DFT results

Within DFT-r2SCAN, InMnVF6 in #149 is found to have an atomic volume of 16.6 Å³/atom.

Within PET-MAD-S 1.6 (machine-learned potential), AlN in #160 (at 5 GPa) is found to have an atomic volume of 10.2 Å³/atom. In the lab, AlN (P63mc) at ambient pressure shows a volume of 10.43 Å³/atom (diffraction).

Within DFT-HSE06, Sc2PdLi in Immm is found to have an atomic volume of 18.4 Å³/atom.

Within PET-OMat-S (machine-learned potential), CaZn3O4 in #166 is found to have an atomic volume of 11.1 Å³/atom.

Ba4SiGeO8 in #31 was studied in MS1, where its atomic volume equals 16.7 Å³/atom.

MgSn3Se4 in #65 was studied in DFT-r2SCAN, where its atomic volume equals 25.8 Å³/atom.

Within revTPSS, W2CuNi in #123 is found to have an atomic volume of 13.1 Å³/atom.

Within DFT-HSE06, delafossite YCuO2 in #166 (+1% (11-20) biaxial strain) is found to have an atomic volume of 15.5 Å³/atom.